First-principles data

## Cs₃P₇ (space group R32, No. 155)
r²SCAN+rVV10 results
theoretical density: 3.02 g/cm3
energy relative to the most stable decomposition products: 51 meV/atom
energy of cohesion: 3.21 eV atom⁻¹

## Rb2Nb2F11 (space group I4/mmm)
r²SCAN results
remark: the magnetic order is undecided
magnetic moment: 0.07 μB per atom

## strontium disilicide (space group P4₃32, No. 212)
r²SCAN results
compression modulus: 63 GPa
experiment: bulk modulus = 50.3 GPa (SrSi2 type)

## Pr₂Li₇C (space group P2/m, No. 10)
r²SCAN+rVV10 results
theoretical density: 2.49 g/cm3
energy relative to the most stable decomposition products: 27 meV/atom
density of states at the Fermi energy: 0.50 per eV per atom

## NiRbO₂ (space group C2/m, No. 12)
r²SCAN+rVV10 results
theoretical density: 3.89 g/cm3
energy relative to the most stable decomposition products: 27 meV/atom
energy of cohesion: 4.20 eV atom⁻¹

## Be₄MoHf (space group F-43m, No. 216)
r²SCAN results
formation energy from the elements: -0.20 eV atom⁻¹

## MnF3 (space group C2/c)
r²SCAN+rVV10 results
cell volume per atom: 12.1 Å³ per atom
experiment: volume = 12.55 Å³/atom (diffraction)

## BiLaRa₂O₆ (space group R3, No. 146)
r²SCANh results
theoretical minimum direct energy gap: 3.50 eV
theoretical density: 8.01 g/cm3
energy relative to the most stable decomposition products: 157 meV/atom

## cesium lead fluoride (space group Pnma, No. 62)
r²SCAN+rVV10 results
theoretical density: 6.05 g/cm3
energy of cohesion: 4.04 eV atom⁻¹
experiment: CsPbF3 (Pm-3m): density = 6 g/cm³

## HgY(111) surface (space group Pm-3m, No. 221)
r²SCAN results
workfunction: 3.42 eV

## ULaO₄ (space group I4₁/amd, No. 141)
r²SCAN results
theoretical density: 8.83 g/cm3
energy relative to the most stable decomposition products: 70 meV/atom
energy of cohesion: 7.14 eV atom⁻¹

## CrB-type SrSi (space group Cmcm)
PBE results
magnetic moment: 0.00 μB per atom

## SnSrLi₂O₄ (space group I-42m, No. 121)
r²SCAN results
cell volume per atom: 12.7 Å³ per atom

## SnCs₂Se₃ (space group C2/m, No. 12)
r²SCAN results
cell volume per atom: 41.2 Å³ per atom
experiment: volume = 41.20 Å³/atom (diffraction)

## Na₆O₂Te (space group Fm-3m, No. 225)
PBE results
cell volume per atom: 22.6 Å³ per atom

## YNi2Si2 (space group I4/mmm)
PBE results
theoretical density: 5.79 g/cm3
energy relative to the most stable decomposition products: -68 meV/atom
energy of cohesion: 5.43 eV atom⁻¹
density of states at the Fermi energy: 0.64 per eV per atom